Computed values

tetragonal NbTaAl2Sr4O12 (I4/mmm); GGA-PBE; volume: 12.3 Å³/atom
tetragonal TiBaO3, -0.75% biaxial strain parallel to (001); GGA-PBE; strain normal to the (001) plane: 1.516 %
hexagonal Mg2PBr (P-6m2), under +1.5% shear between [1-100] and [11-20]; GLLB-SC; theoretical smallest direct gap: 2.866 eV
orthorhombic SnHf2GeO8 (Immm), +2.4% [100] uniaxial strain; HSE06@PBE; theoretical smallest direct gap: 3.697 eV
tetragonal CaNa2H2Cl2 (P4/mmm); PBE+D4; energy of formation: -1.17 eV/atom
monoclinic MoWTe4 (P2_1/m), -1.2% [010] uniaxial strain; r²SCAN+D3(BJ); density of states within about 0.4 eV of the Fermi level: 0.260 states/eV per atom; energy relative to the unstrained cell: 0.969 meV/atom; uniaxial stress, positive in tension: -1.029 GPa
trigonal InBNSb (P3m1); r²SCAN+SOC; theoretical band gap: 0.00 eV
cubic MnTe2 (Pa-3); LDA; lattice constant a: 6.262 Å; density: 8.391 g/cm³; mean distance to the nearest neighbour: 2.580 Å
Sc (Im-3m); GGA-PBE; bulk modulus: 54 GPa; vs experiment: Sc (hexagonal, P63/mmc): bulk modulus 56.6 GPa
fluorite-type PbF2; MACE-MPA-0 (machine-learned potential); bulk modulus: 63 GPa; vs experiment: bulk modulus 61.07 GPa (fluorite, single crystal, from stiffness constants)
In2TeSe, 2D sheet; LDA; hole mass (harmonic mean over directions): 0.810 m_e
beta-Ga2O3 (C2/m), +2.25% shear strain between [001] and [010]; GGA-PBEsol; energy relative to the unstrained cell: 0.755 meV/atom; shear stress: 1.020 GPa
orthorhombic Ga3PAsSb (Imm2), -1.2% [001] uniaxial strain; GLLB-SC; theoretical smallest direct gap: 0.801 eV
FeSi-type CoSi; MACE-MPA-0 (machine-learned potential); volume: 10.7 Å³/atom
tetragonal TiZrO4 (I-4m2), -2% biaxial strain parallel to (001); GGA-PBE; theoretical band gap: 2.34 eV; vs experiment: unstrained TiZrO4 (alloy, Pbcn): band gap 3.65 eV (diffuse reflectance at room temperature)
trigonal NbBiSr2Te6 (P-3m1); GGA-PBEsol; volume: 35.1 Å³/atom
SiGe (P3m1), +2% biaxial strain in the (10-10) plane, other dimensions held; GW (G0W0 from LDA) (remark: doubtful: the k-points may have missed a band edge, or a crossing of bands); theoretical band gap: 0.57 eV; vs experiment: Si0.5Ge0.5 (alloy, amorphous): optical gap 1.45 eV (film, hydrogenated a-Si,Ge:H, about 50 at.% Ge, glow discharge, Tauc plot)
Cd3ZnSe4 (P3m1), +1.5% shear strain between [11-20] and [1-100]; WC; mean electron mass: 0.07 m_e
hexagonal CdCsBr3; r²SCAN; mean electron mass: 0.36 m_e
trigonal AlBN2 (P3m1); rev-vdW-DF2; lattice constant a: 2.799 Å; lattice constant c: 14.41 Å; density: 3.353 g/cm³; mean distance to the nearest neighbour: 1.716 Å
orthorhombic GeSiO4 (Cmmm), -1.6% [100] uniaxial strain; PBE+D3; theoretical smallest direct gap: 2.609 eV
orthorhombic Sc3GaN4 (Imma); GGA-PBEsol (remark: doubtful: it includes the strain energy of another functional's geometry); energy of formation: -1.57 eV/atom
HgGeI4, 2D sheet; HSE; theoretical band gap: 1.69 eV
monoclinic InSc7N8 (P2/m), -2.4% [001] uniaxial strain; GGA-PBE; longest distance from N to its first shell of neighbours: 2.353 Å; mean transverse strain: 0.482 %